First-principles data

The (010) surface of SiO2 [Pna21] (7.0 Å film) was studied in DFT (PBE), where its ionization potential equals 7.99 eV. Experiment gives SiO2 (amorphous) an ionisation energy of 9.4 eV.
hexagonal WO3 [P6/mmm] was studied in DFT (PBE), where its shear modulus (Hill average) equals 113.5 GPa, its Young's modulus (Hill average) equals 280.6 GPa, its elastic constant C11 equals 373.6 GPa, its elastic constant C12 equals 86.85 GPa, its elastic constant C13 equals 31.35 GPa and its elastic constant C33 equals 561.1 GPa.
An ultrathin sheet of WSSe [Cm] (3-layer slab) was studied in MACE-MPA-0+D3(BJ) (machine-learned potential), where its cleavage energy equals 0.53 J/m².
The (100) surface of ZrTiGeSi3 [C2] (10.9 Å film) was studied in r2SCAN meta-GGA, where its density of states within about 0.2 eV of the Fermi level equals 0.451 states/eV per atom.
In2S3 [Cm] was studied in r2SCAN+SOC, where its volume equals 26.8 Å³ per atom. Measurements on In2S3 (R-3c) find a volume of 21.83 Å³/atom (diffraction).
Within LDA+SOC, the Ta$_{2}$W$_{2}$Mo (010) surface [Cm] (9.0 Å thick film) is found to have a work function of 4.90 eV.
Within HSE06@PBE, Ga$_{2}$Al$_{3}$P$_{2}$As$_{3}$ [Imm2] is found to have a calculated smallest direct gap of 2.005 eV.
A neutral Ga vacancy in GaAlO3 [R32] (40-atom cell, from the pure elements) was studied in PBE+D3 (remark: doubtful: it includes the strain energy of another functional's geometry), where its formation energy equals 8.65 eV.
the Ta$_{2}$WSi$_{6}$ (001) surface [C222] (19.6 Å thick film) was studied in DFT (PBEsol), where its calculated band gap equals 0.00 eV.
Within HSE06@PBE, InAlAsP [P3m1] is found to have a calculated band gap of 1.94 eV.
Within vdW-DF, copper incorporated on the magnesium sublattice (Cu$_{\mathrm{Mg}}$) (site 2 of 2) in Mg$_{3}$B$_{2}$O$_{6}$ [Pnnm] (sublattice concentration 1/12) is found to have a net spin moment of the cell of 1 μB and a largest spin moment on one atom of 0.562 μB.
Within r2SCAN+D3(BJ), MoSeTe [R3m] is found to have a volume of 22.8 Å³ per atom.
A neutral O vacancy (next to 1 Al and 2 Ta) in AlTaO4 [P2/c] (24-atom cell) was studied in DFT (PBEsol), where its mean outward shift of the defect site's first shell of neighbours equals 0.018 Å and its largest shift of a host atom equals 0.085 Å.
Within PBE+D3(BJ), an ultrathin sheet of As$_{2}$Te$_{3}$ [C2/m] (2-layer slab) is found to have an electron affinity of 4.16 eV.
the CoNi (001) surface [Pmmn] (17.1 Å thick film) was studied in MEAM (force field), where its surface energy equals 2.39 J/m².
Within r2SCAN+SOC, ThPt3 [P63/mmc] is found to have a volume of 18.8 Å³ per atom.
BaCa$_{2}$F$_{6}$ [Immm] was studied in PBE+D3, where its calculated band gap equals 6.75 eV.
Within PBE+D3(BJ), an ultrathin sheet of 4H-SnS$_{2}$ (2-layer slab) is found to have an ionization potential of 6.72 eV. As measured, SnS2 (P-3m1) has an ionisation energy of 6.44 eV (single crystal, 300 K, slight surface contamination, possible band bending, XPS).
Within GFN1-xTB (tight binding), SnSi7C8 [F-43m] is found to have a Poisson's ratio (Hill average) of 0.236, a Vickers hardness (empirical estimate) of 19.13 GPa, a longitudinal speed of sound in a polycrystal of 9.923 km/s, a transverse speed of sound in a polycrystal of 5.835 km/s and an elastic Debye temperature of 853.7 K.
Within DFT-LDA, an ultrathin sheet of AlBCO [P3m1] (2-layer slab) (remark: doubtful) is found to have an ionization potential of 4.04 eV.
Within PET-MAD-S 1.6 (machine-learned potential), lead incorporated on the silicon sublattice (Pb$_{\mathrm{Si}}$) in SnSiC$_{2}$ [R3m] (sublattice concentration 1/7) is found to have a substitution energy of 2.95 eV.
the MnFe$_{3}$ (010) surface [Cmmm] (5.9 Å thick film) was studied in DFT (PBEsol) (remark: doubtful), where its mean distance to the nearest neighbour equals 2.392 Å, its distance between the film's outermost nuclei equals 3.964 Å and its shortest distance between two atoms equals 2.341 Å.
The (100) surface of In2Ga3As5 [C2] (4.6 Å film) was studied in DFT (PBEsol), where its mean distance to the nearest neighbour equals 2.580 Å, its distance between the film's outermost nuclei equals 3.581 Å and its shortest distance between two atoms equals 2.493 Å.
A neutral antimony-site vacancy (V$_{\mathrm{Sb}}$) (site 2 of 2) in SbNiO$_{3}$ [R3] (supercell of 40 atoms) was studied in HSE06 hybrid DFT, where its calculated widest gap near the Fermi level equals 1.964 eV and its calculated gap between filled and empty levels equals 0.000 eV.
Within DFT-LDA, the HfWO$_{4}$ (010) surface [Cmmm] (13.9 Å thick film) (remark: doubtful: it includes the strain energy of another functional's geometry) is found to have a surface energy of 1.21 J/m².
the CsSrBr$_{3}$ (100) surface [Pnma] (8.4 Å thick film) was studied in HSE06@PBE, where its electron affinity equals 2.06 eV.
Within r2SCAN meta-GGA, a neutral Ti vacancy in ZrTiNO [R3m] (28-atom cell, from the pure elements) is found to have a formation energy of 0.69 eV.
AlNi [P4/mmm] was studied in DFT (PBE) (remark: doubtful: the cell and its end members may not have kept one structure), where its energy of mixing from Ni and Al in the Fm-3m structure equals -661.6 meV/atom.
Within DFT (PBEsol), Mg$_{6}$CdZnO$_{8}$ [P2/m] is found to have a formation energy of -2.39 eV per atom.
Within DFT (PBE), NaAgO [F-43m] is found to have a volume of 15.5 Å³ per atom. Measurements on NaAgO (I-4m2) find a volume of 17.37 Å³/atom (diffraction).
Within vdW-DF2, NiO [Fm-3m] (remark: doubtful) is found to have a density of states within about 0.4 eV of the Fermi level of 0.910 states/eV per atom.
the SnGeTe$_{2}$ (110) surface [P4/mmm] (12.2 Å thick film) was studied in r2SCAN meta-GGA, where its electron affinity equals 3.81 eV.